Calculated properties

We ran r2SCAN on SnZnCuAgTe₄ (I4̄) (remark: without LO-TO splitting) and found that its highest zone-center phonon is 187 cm⁻¹.

When Al₂GaScN₄ (Cmmm) is calculated with LDA, the calculated smallest direct gap is 2.144 eV.

When TlInS (P3m1) is calculated with LDA (remark: doubtful: it includes the strain energy of another functional's geometry), the energy of mixing from In2S and Tl2S in the P-3m1 structure is -4.387 meV/atom.

When Bi₄CaSrO₈ (Cm) ((100) plane strained biaxially by -1.2%) is calculated with LDA, the calculated band gap is 2.59 eV.

When rock-salt niobium monocarbide (+2% biaxial strain in (110), no Poisson relaxation) is calculated with r²SCAN+D3(BJ), the density of states within about 0.2 eV of the Fermi level is 0.365 states/eV per atom, the mean Fermi velocity is 8.156 10⁵ m/s, the Drude plasma energy (mean over directions) is 7.476 eV, the resistivity times mean free path, ρλ (mean over directions) is 7.312 10⁻¹⁶ Ω m², the energy relative to the unstrained cell is 20.31 meV/atom and the mean in-plane stress, positive in tension is 13.90 GPa.

We ran r2SCAN on BaSi2 (P4332) (-2.4% biaxial strain in the (001) plane) and found that its energy relative to the unstrained cell is 9.636 meV/atom and its mean in-plane stress, positive in tension is -2.574 GPa.

When In₂Ni (Fm3̄m) is calculated with MS1, the volume is 19.4 Å³ per atom.

When YCaB₄ (P6/mmm) is calculated with HSE06, the formation energy is -0.37 eV per atom.

When Ti₄PAsBiSb (P2/m) is calculated with r2SCAN, the density of states within about 0.2 eV of the Fermi level is 0.644 states/eV per atom.

We ran r2SCAN on HfTaNi4Si4 (Cmmm) (at 5 GPa) and found that its longest distance from Ta to its first shell of neighbours is 3.027 Å and its change in volume is -2.324 %.

When ZnAgSr₂ (Fm3̄m) is calculated with HSE06, the calculated band gap is 0.00 eV.

When HfMg₂Ge₃O₁₀ (Cm) is calculated with r2SCAN, the formation energy is -2.40 eV per atom.

When Hf₂ZrS₃Se₃ (P3m1) is calculated with r²SCAN+rVV10, the hole mass (harmonic mean over directions) is 0.318 m_e.

We ran PET-OMAD-S (machine-learned potential) on Sr3Au2Mg2P4 (P-3m1) and found that its bulk modulus is 61 GPa.

We ran MACE-MPA-0 (machine-learned potential) on Sn₂Zn₂PAs₃ (C2) and found that its formation energy is -0.20 eV per atom.

When fcc platinum is calculated with HISS, the density of states within about 0.2 eV of the Fermi level is 1.336 states/eV per atom and the mean Fermi velocity is 5.248 10⁵ m/s.

We ran SCAN+rVV10 on SnTi₂LaC (P4/mmm) and found that its volume is 19.9 Å³ per atom.

When AlMn₃ (Fm3̄m) is calculated with r2SCAN (remark: not the ground state; doubtful), the density is 6.046 g/cm³, the mean distance to the nearest neighbour is 2.577 Å, the lattice constant a is 5.950 Å and the mean distance from the Mn site to its 8 nearest neighbours is 2.577 Å. As measured, AlMn3 (Fm-3m) has a = 5.79 Å (film, 50 nm, X-ray diffraction).

When Ga₂PdIrSr (I4̄m2) is calculated with HSE06, the calculated band gap is 0.00 eV.

We ran PET-MAD-S 1.6+D3(BJ) (machine-learned potential) on ScNaSeTe (R3m) (remark: without LO-TO splitting) and found that its highest zone-center phonon is 283 cm⁻¹.

We ran PBEsol on Al₄Ir₂Rh (R3̄m) and found that its formation energy is -0.87 eV per atom.

We ran PBEsol on Tl₃VO₄ (thallium(I) orthovanadate) (Imm2) (uniaxial strain ε = +1.5% along [100]) (remark: without LO-TO splitting) and found that its highest zone-center phonon is 818 cm⁻¹.

When LiCsTeBr₅Cl (P1) is calculated with HSE06, the calculated band gap is 3.37 eV.

When SnIn₂ZnAs₄ (I4̄2m) is calculated with r2SCAN, the volume is 26.9 Å³ per atom.